With AK13, we obtain for rhombohedral YInSe2 (space group R-3m) a computed bandgap energy of 1.2 eV.
With LMBJ, we obtain for 4H-SnS2 (-1% biaxial strain in the (0001) plane) a computed bandgap energy of 2.2 eV. Experimentally, unstrained SnS2 (4-layer polytype, P63mc) has a band gap of 2.22 eV (optical absorption).
Calculations on rhombohedral Mo2Ru4CuAl (space group R-3m) with DFT-HSE06 yield a computed bandgap energy of 0.0 eV.
Calculations on triclinic Ag4SnGe (space group P1) with DFT-r2SCAN yield a computed bandgap energy of 0.0 eV.